First-principles data

## ordered MgAl0.25Ga0.75AsO [No. 1]
r²SCAN results
mean electronic relative permittivity: 7.061
long-wavelength refractive index (mean over directions): 2.657

## Ca2MgN2 [No. 9]
HLE16 results
mean electronic relative permittivity: 5.451
long-wavelength refractive index (mean over directions): 2.335

## Rb2PdSe2 [No. 71]
HLE16 results
mean electronic relative permittivity: 5.466
long-wavelength refractive index (mean over directions): 2.338

## SrLu2S4 [No. 227]
r2SCAN+D4 results
mean electronic relative permittivity: 4.641
long-wavelength refractive index (mean over directions): 2.154
birefringence (extraordinary less ordinary index): 0.000

## calcium metavanadate (CaV2O6) [No. 12], -4.5% isotropic strain within the (001) plane
r2SCAN+D3(BJ)-ATM results
mean electronic relative permittivity: 3.883
long-wavelength refractive index (mean over directions): 1.971

## lithium platinate (Li2PtO3) [No. 12], uniaxial strain ∥ [100]: +0.75%
HLE16 results
mean electronic relative permittivity: 5.260
long-wavelength refractive index (mean over directions): 2.294

## Sn2Nb2O7 [No. 12]
r²SCAN results
mean electronic relative permittivity: 5.754
long-wavelength refractive index (mean over directions): 2.399

## CaMg2CdO4 [No. 65], under biaxial strain of +3% in the (001) plane, other dimensions fixed
r²SCAN results
mean electronic relative permittivity: 3.765
long-wavelength refractive index (mean over directions): 1.940

## BaCaLaNbO6 [No. 8]
GGA-PBEsol results
mean electronic relative permittivity: 4.866
long-wavelength refractive index (mean over directions): 2.206

## ZnSe [P3m1], on the lattice of ZnS
r2SCAN+D3(BJ) results
mean electronic relative permittivity: 6.314
long-wavelength refractive index (mean over directions): 2.513
birefringence (extraordinary less ordinary index): 0.013
lab value: unstrained ZnSe (F-43m): electronic permittivity 5.9, refractive index 2.4 (at 2500 nm)

## CaMgPt2O6 [R3]
GGA-PBEsol results
remark: doubtful
mean electronic relative permittivity: 10.79
long-wavelength refractive index (mean over directions): 3.285

## ordered Mg0.2Cd0.8Te0.6S0.4 [No. 8]
r²SCAN results
remark: doubtful
mean electronic relative permittivity: 6.264
long-wavelength refractive index (mean over directions): 2.503

## Fr2Ga2P2O [No. 12]
GGA-PBEsol results
remark: doubtful
mean electronic relative permittivity: 6.922
long-wavelength refractive index (mean over directions): 2.631

## SnHfGe2O7 [No. 5]
r²SCAN results
mean electronic relative permittivity: 4.135
long-wavelength refractive index (mean over directions): 2.034

## MgSnAsP [I212121]
AK13 results
mean electronic relative permittivity: 7.374
long-wavelength refractive index (mean over directions): 2.716

## Cs2Li2PtO4 [C2/m]
r²SCAN results
remark: doubtful
mean electronic relative permittivity: 4.776
long-wavelength refractive index (mean over directions): 2.185